Computed values

## VSe [P6₃/mmc]
HSE results
remark: not the ground state
mean atomic volume: 19.4 Å³ per atom
observed: volume = 16.59 Å³/atom (diffraction)

## ordered KAgCdSe₀.₅S₁.₅ [P1]
r²SCAN results
mean atomic volume: 27.2 Å³ per atom

## Pb₂IrRhN₂ [Pmmm]
PET-OMat-S (machine-learned potential) results
remark: without LO-TO splitting
highest phonon wavenumber at q = 0 (without LO–TO splitting): 837 cm^-1

## MgGa₅ [P6̄2m]
GGA-PBEsol results
ΔHf: -0.03 eV per atom

## ordered LiCdBr₀.₅Cl₂.₅ [P1]
HSE results
remark: without LO-TO splitting
highest phonon wavenumber at q = 0 (without LO–TO splitting): 263 cm^-1

## RuRh₂Ag [P4/mmm]
r²SCAN results
mean atomic volume: 14.5 Å³ per atom

## B₂PSb [R3m], (112̄0) biaxial strain, ε = +4.5%
PBEsol+D3 results
total energy per atom referenced to zero strain: 55.22 meV atom⁻¹
average of the two in-plane principal stresses (tension taken as positive): 12.19 GPa

## AgInCl4 [I-4], at 3 GPa
HISS+SOC results
calculated band gap: 4.54 eV

## Cs2GaF5 [P4/mmm]
HSE results
calculated band gap: 7.61 eV

## HfPtO₄ [I4₁md]
r²SCAN results
remark: without LO-TO splitting
highest phonon wavenumber at q = 0 (without LO–TO splitting): 784 cm^-1

## CsKS [F-43m]
HSE results
calculated minimum direct band gap: 3.414 eV

## Ca₄PCl₅ [C2/m], uniaxial strain ∥ [100]: +2%
r²SCAN results
total energy per atom referenced to zero strain: 2.138 meV atom⁻¹
applied uniaxial stress (σ > 0 for tension): 1.207 GPa

## BaMgAu₂V₂O₈ [P3̄]
PBEsol+U results
calculated band gap: 1.68 eV

## Al3N2P [P3m1]
SevenNet-0 (machine-learned potential) results
remark: without LO-TO splitting
highest phonon wavenumber at q = 0 (without LO–TO splitting): 719 cm^-1

## H₃OBr [R3m]
r2SCAN+D3(BJ) results
calculated band gap: 5.02 eV

## Y2Ge2O7 [C2/m], -1% biaxial strain in the (001) plane
GW (G₀W₀@r2SCAN) results
calculated band gap: 6.55 eV

## TiRhCoZn [F4̄3m], at 20 gigapascals
HSE results
mean atomic volume: 11.9 Å³ per atom

## SrNb₂O₆ [P3̄1m]
PET-OMat-S+D3(BJ) (machine-learned potential) results
bulk elastic modulus: 96 GPa

## Li₂GeO₃ [Cmc2₁]
GGA-PBEsol results
mean atomic volume: 10.6 Å³ per atom
observed: volume = 10.66 Å³/atom (diffraction)

## Hf4AlC2Se [P-6m2]
PET-OMAD-S (machine-learned potential) results
lowest zone-center optical phonon frequency (negative if imaginary): 62.76 cm^-1

## chalcopyrite CuBSe₂, (001) biaxial strain, ε = +1.5%
r²SCAN results
lattice parameter a: 5.366 angstrom
cell length c: 9.516 angstrom
density: 5.632 g/cm3
average distance from each atom to its closest neighbor: 2.172 angstrom
minimum distance from B to its nearest neighbors: 2.095 angstrom
longest B–X distance (X = first-shell neighbor): 2.095 angstrom

## BaSr₂ZrAl₂O₉ [P3̄m1], under biaxial strain of +1% in the (0001) plane, other dimensions fixed
r²SCAN results
lowest zone-center optical phonon frequency (negative if imaginary): 105.6 cm^-1

## Zr₃C₂N [P3̄m1]
MACE-MPA-0 (machine-learned potential) results
ΔHf: -1.21 eV per atom

## C [R-3m], +1.2% uniaxial strain along [0001]
vdW-DF-C09 results
lowest zone-center optical phonon frequency (negative if imaginary): 19.67 cm^-1